1. CsTaS3 (space group P63mc), +1% biaxial strain in the (0001) plane: HSE06@PBE calculated smallest direct gap 1.320 eV
2. NiAg2 (space group Immm), on the lattice of NiCu2: LDA calculated bandgap 0.00 eV
3. Au3InBi4 (space group P-3m1): PET-MAD-S 1.6 (machine-learned potential) (remark: without LO-TO splitting) maximum zone-center phonon frequency (no LO-TO splitting) 134 cm-1
4. Ni4CoRu3 (space group P2/m), [001], [010] shear strain component = +1.12%: GGA-PBEsol magnetic moment 0.34 μB per atom
5. PbCl2-type barium fluoride: r²SCAN volume per atom 17.9 Å³/atom [observed: BaF2 (Fm-3m): volume = 19.86 Å³/atom (diffraction)]
6. In2CH2 (space group I-4m2), lattice parameters set to Y2CH2 values: PBE0 calculated smallest direct gap 2.194 eV
7. CrTeO6 (space group P4mm), at 5 GPa: rev-vdW-DF2 (remark: doubtful) density of states within about 0.2 eV of the Fermi energy 0.119 states/eV per atom
8. Ni5LiF12 (space group Cmmm): PBE+U max. atomic spin moment m_s 1.830 μ_B